Computed values

r2SCAN gives the (110) face of VAl₂₃Te₁₃S₂₃ (space group P1) (remark: perhaps lowered by a distortion) a surface energy of 0.57 J/m².
r2SCAN predicts that westerveldite (iron arsenide) has a formation energy of -0.10 eV per atom. Experimentally, it has a formation enthalpy of -43.51 kJ/mol (westerveldite, 298.15 K).
G₀W₀@r2SCAN, before the exciton predicts that Cs(H2S)(SeH) (space group Cm) has a theoretical band gap by G0W0, before the exciton of 5.54 eV.
r2SCAN gives Ba₃Si₂O₇ (space group C2/c) a formation energy of -3.18 eV per atom.
r2SCAN gives a neutral N vacancy in KHf2N3 (space group I4/mmm) a change of the net moment by a vacancy of 0.00 μB.
r2SCAN gives the He interstitial (Heᵢ) in Sc₃Y₄S₈ (space group R3̄m) a binding energy of one added He atom of -0.42 eV, a volume that one added He atom takes up of 5.4 Å³ and a change of the cell's net moment with one He atom added of 0.00 μB.
PBEsol gives the (112̄0) face of Cu₄S₃ (space group P6₃/m) a surface energy of 0.45 J/m².
r2SCAN+rVV10 gives BaAg2SiSe4 (space group I222) a net magnetic moment of 0.00 μB per atom.
r2SCAN+rVV10 gives elpasolite Cs2NaLuCl6 (space group Fm-3m) a net magnetic moment of 0.00 μB per atom.
r2SCAN gives CuPt₈Ni₃ (space group P3̄m1) a largest atomic moment of 1.17 μB, a magnetisation of 0.00 T, a size of the spin polarisation at Fermi level of 0.00 % and a lead of parallel spins over the best other order of -36 meV per magnetic atom.
HSE06 gives AgAlO2 (space group Pna21) a theoretical band gap of 2.37 eV. Experiment gives it a band gap of 2.95 eV (powder).
r2SCAN gives TlPd₄Sb₁₂ (space group Im3̄) a formation energy of -0.23 eV per atom.
HSE06+D3 gives HgZn8(OH)Se8Cl (space group P21/m) a net magnetic moment of 0.00 μB per atom.
r2SCAN predicts that W₇CeCa₂₃PoO₄₈ (space group P1̄) has a density of 5.27 g/cm³, an energy above competing phases of 32 meV/atom and a cohesive energy of 6.07 eV/atom.
r2SCAN gives the (0001) face of WTi₂ (space group P3̄m1) a surface energy of 2.25 J/m².
r2SCAN predicts that Ti₆Au₂N₅ (space group P4/mmm) has a formation energy of -1.45 eV per atom.
HSE06 gives YScO2(O2) (space group Cm) a theoretical least direct gap of 5.60 eV.
a fit to the RPA's screening (on r2SCAN's bands) gives MgCa₄Te₅ (space group R3̄m) an inverse range of the screening of 1.18 Å⁻¹.
r2SCAN predicts that Cs2CuSbO4 (space group P21/m) has a shear modulus of 6 GPa and a Young's modulus of 17 GPa.
r2SCAN predicts that the (110) face of RuCoSc₂ (space group Fm3̄m) has a work function of 3.91 eV.
r2SCAN+rVV10 gives orthorhombic perovskite lanthanum gallate a net magnetic moment of 0.00 μB per atom.
r2SCANh gives AgLa₂LiO₄ (space group P4/mmm) a net magnetic moment of 0.00 μB per atom.
r2SCAN+rVV10 predicts that Bi₂₅In₂₇O (space group P1) has a formation energy of -0.06 eV per atom.
r2SCAN+D4 predicts that Sb9Te (space group R-3m) has a volume of 30.2 Å³ per atom.
r2SCAN gives Pt₈Na₂P (space group Amm2) a volume of 17.7 Å³ per atom.
r2SCAN gives the (0001) surface of Fe2Co9Ru (space group P-3m1) a work function of 5.10 eV.
HSE06+D3 gives CdInSbTe (space group R3m) a theoretical least direct gap of 1.00 eV, a theoretical band gap with spin-orbit coupling of 0.74 eV, a density of 5.91 g/cm³ and an energy above competing phases of 21 meV/atom.
r2SCAN gives WNb₄CN₄ (space group C2) a formation energy of -1.05 eV per atom.
r2SCAN gives SnFeHf (space group F4̄3m) a volume of 20.1 Å³ per atom.
r2SCAN predicts that Co2SiP (space group P21/c) has a formation energy of -0.50 eV per atom.
HSE06 gives ordered InTe₀.₅Se₀.₅ (space group P6̄m2) a theoretical least direct gap of 0.70 eV and a theoretical band gap with spin-orbit coupling of 0.58 eV.
r2SCAN gives the (110) face of cubic perovskite strontium germanate a surface energy of 1.31 J/m².